First-principles data

MnP-type WP, uniaxial [010] strain of +1.5% by GGA-PBEsol -> V/N 14.4 A^3/atom; vs experimental value: unstrained WP (Pnma): volume 14.39 Å³/atom (diffraction)
trigonal tantalum niobium carbide TaNbC$_{2}$ (P-3m1) by GGA-PBEsol -> V/N 12.9 A^3/atom